First-principles data

1. MoP2 (C2/m): PET-OMAD-S (machine-learned potential) atomic volume 14.3 A^3/atom
2. Mg2CdHgZn2Te6 (P2, No. 3), (001) biaxial strain, ε = +2.4%: r²SCAN computed Eg 0.65 eV
3. wurtzite GaP (P63mc, No. 186), (11-20) biaxial strain, ε = -2.25%: LDA atomic volume 19.5 A^3/atom [observed: unstrained GaP (F-43m): volume = 20.24 Å³/atom (diffraction)]
4. WMoRu2 (Cmmm, No. 65): OFR2 atomic volume 14.5 A^3/atom
5. 2H-MoTe2 (P63/mmc), +1.5% uniaxial strain along [1-100]: rev-vdW-DF2 E(ε) − E(0) 1.913 meV/atom, uniaxial stress σ (positive in tension) 1.626 GPa
6. B3 CaO: SCAN ΔHf -3.02 eV atom⁻¹ [observed: CaO (cubic, Fm-3m): formation enthalpy = -3.294 eV/atom]
7. ZnSiO3 (R3c, No. 161): WC computed Eg 3.76 eV
8. hexagonal ZnTe (P63mc, No. 186), (11-20)-plane biaxial strain: +3%, cell clamped out of plane: r²SCAN E(ε) − E(0) 17.75 meV/atom, mean in-plane normal stress in the tension-positive convention 3.105 GPa
9. ZrCoNiSi2 (I-4m2, No. 119): PET-OMat-S (machine-learned potential) min. optical phonon freq. at Γ (imag. as negative) 159.4 1/cm
10. Ge3Si2C (I-4m2, No. 119), at 2.5 gigapascals: r²SCAN volume change -2.319 %
11. GaSbO4 (F-43m, No. 216): r²SCAN+D3(BJ) min. optical phonon freq. at Γ (imag. as negative) -131.1 1/cm, one-third of the trace of the high-frequency dielectric tensor 2.342, n∞ (orientational average) 1.530, extraordinary minus ordinary refractive index 0.000
12. BaMgAl3 (I-4m2, No. 119): SevenNet-l3i5 (machine-learned potential) bulk modulus 42 GPa